First-principles data

When Co3Ru4Cu5 (No. 156) is calculated with PBEsol, the magnetization M is 0.40 μB/atom.

We ran LDA+U on CaFeSi2O6 (C2/c) (spins ferromagnetic) and found that its magnetization M is 0.40 μB/atom.

We ran r2SCAN-L on FePt4Pd (No. 123) (ferromagnetic alignment) and found that its magnetization M is 0.64 μB/atom.

We ran LDA (VWN) on L12 CoPt3 ([001] axis strained uniaxially by -0.5%) and found that its magnetization M is 0.68 μB/atom. When unstrained Co0.25Pt0.75 (Pm-3m) is measured, the saturation moment per atom is 0.61 μB.